compound & symmetry & system & functional & remark & result & experiment \\
\hline
cubic SnO$_2$ & Pa-3, No. 205 & Y$_{Sn}$, substitution level 1/8 & PBEsol0 & - & theoretical widest gap near the Fermi level 2.454 eV; net spin moment of the cell 1 μB; largest spin moment on one atom 0.249 μB & SnO2 (P42/mnm): band gap 3.7 eV (n-type) \\
Ba$_2$BO$_3$Br & P-3m1, No. 164 & Ga$_{B}$, substitution level 1/6 & B1WC & - & theoretical widest gap near the Fermi level 4.726 eV; theoretical gap between filled and empty levels 4.726 eV & - \\
CsInBr$_3$ & R-3, No. 148 & - & DFT (PBEsol) & - & theoretical widest gap near the Fermi level 0.569 eV; theoretical gap between filled and empty levels 0.569 eV & - \\
In3AlSb4 & C2 & neutral Sb vacancy (next to 1 Al and 3 In), 48-atom cell & HSE06 hybrid DFT & doubtful: the step to a band edge, which was taken from another method's bands, may not hold here & theoretical widest gap near the Fermi level 0.459 eV & - \\
CdSiPAs & I2$_1$2$_1$2$_1$, No. 24 & Bi$_{As}$, dopant: Bi, 25% & HSEsol+SOC & - & theoretical widest gap near the Fermi level 1.155 eV; theoretical gap between filled and empty levels 1.155 eV & - \\
InPS$_2$Se$_2$ & P1, No. 1 & Cl$_{S}$ (site 1 of 2), substitution level 1/12 & HSE06 hybrid DFT & - & theoretical widest gap near the Fermi level 1.397 eV; theoretical gap between filled and empty levels 1.397 eV; net spin moment of the cell 1 μB; largest spin moment on one atom 0.245 μB & - \\
Hg$_2$NiTeO$_6$ & R-3, No. 148 & Cd$_{Hg}$, substitution level 1/8 & r2SCAN meta-GGA & not the ground state & theoretical widest gap near the Fermi level 0.560 eV; theoretical gap between filled and empty levels 0.560 eV & - \\
Ba5Ta4O15 & P-3m1 & Re substituting for Ta (3-fold site), 1 in 4 & HSE06 hybrid DFT & doubtful: the run may have ended in a false, metastable or unconverged electronic or spin state & theoretical widest gap near the Fermi level 2.180 eV; theoretical gap between filled and empty levels 0.000 eV & undoped Ba5Ta4O15 (P-3m1): band gap 3.98 eV (powder, UV-vis diffuse reflectance) \\
CuTaO$_3$ & C2/m, No. 12 & vanadium on the Ta site (site 1 of 2), dopant: V, 12.5% & DFT (PBEsol) & - & theoretical widest gap near the Fermi level 0.725 eV; theoretical gap between filled and empty levels 0.725 eV & undoped CuTaO3 (R-3c): band gap 2.23 eV (powder, diffuse reflectance) \\
Cs2AsTe3 & P21/c & neutral Cs interstitial, 24-atom cell & PBEsol+D3(BJ) & - & theoretical widest gap near the Fermi level 0.610 eV; theoretical gap between filled and empty levels 0.000 eV & - \\
K$_3$NaCu$_2$As$_2$ & Pm, No. 6 & - & r²SCAN+D3(BJ)-ATM & - & theoretical widest gap near the Fermi level 1.169 eV; theoretical gap between filled and empty levels 1.169 eV & - \\
Zr$_3$GeO$_8$ & I-42m, No. 121 & Pd$_{Ge}$, substitution level 1/4 & r2SCAN meta-GGA & - & theoretical widest gap near the Fermi level 1.639 eV; theoretical gap between filled and empty levels 1.639 eV & - \\
FrBrCl$_3$ & P1, No. 1 & neutral Br$_{Cl}$ (site 4 of 6), supercell of 30 atoms & r²SCAN0 & - & theoretical widest gap near the Fermi level 4.614 eV; theoretical gap between filled and empty levels 4.614 eV & - \\
Cu$_2$CdGeS$_3$Te & Cm, No. 8 & Cl$_{S}$ (site 1 of 2), substitution level 1/12 & r²SCAN+D3(BJ)+SOC & - & theoretical widest gap near the Fermi level 0.637 eV; theoretical gap between filled and empty levels 0.000 eV & - \\
Ga$_5$Al$_3$As$_7$Sb & Pm, No. 6 & neutral V$_{As}$ (site 4 of 7), supercell of 32 atoms & Hartree-Fock & doubtful: the run may have ended in a false, metastable or unconverged electronic or spin state & theoretical widest gap near the Fermi level 0.753 eV; theoretical gap between filled and empty levels 0.000 eV & - \\
ScInGaN$_3$ & P3m1, No. 156 & Y$_{Sc}$ (site 2 of 2), substitution level 1/6 & HISS & - & theoretical widest gap near the Fermi level 2.734 eV; theoretical gap between filled and empty levels 2.734 eV & - \\